Calculated properties

formula	space group	system	theory	formation energy [eV per atom]	experiment
tetragonal Cs3PbI5	#140	nonmagnetic calculation	PBE	-1.22	-
hexagonal CaMg6Pt3	#187	-	r2SCAN	-0.55	-
cubic Th6PbSnC2	#225	-	r2SCAN	-0.41	-
orthorhombic Rb2HfO3	#36	-	r²SCAN+rVV10	-2.63	-
cubic BaSrYRuO6	#216	-	r2SCAN	-2.72	-
trigonal Sr2BeF6	#164	-	HSE06	-3.69	-
rhombohedral K4BeAs2	#166	-	PBE	-0.42	-
orthorhombic CuInS2	#33	-	r2SCAN	-0.64	CuInS2 (I-42d): formation enthalpy -221.7 kJ/mol, or -0.5744 eV/atom
orthorhombic GdFeC2	#38	-	r²SCAN+rVV10	-0.26	-
monoclinic Rb2CrO3	#15	-	r²SCAN+U	-1.99	-
orthorhombic TlMgAlF6	#74	-	PBE	-3.18	-
cubic vacancy-ordered double perovskite Rb2SnI6	-	-	r²SCAN+rVV10	-1.00	-
triclinic CaU3O10	#1	-	r2SCAN	-3.31	-
cubic ordered Cs0.5Rb0.5F	#225	-	r²SCAN+rVV10	-2.86	-
monoclinic Ca3Ge2P4	#14	-	r2SCAN	-0.94	-
monoclinic AgCd2InSe4	#7	-	r²SCAN+rVV10	-0.61	-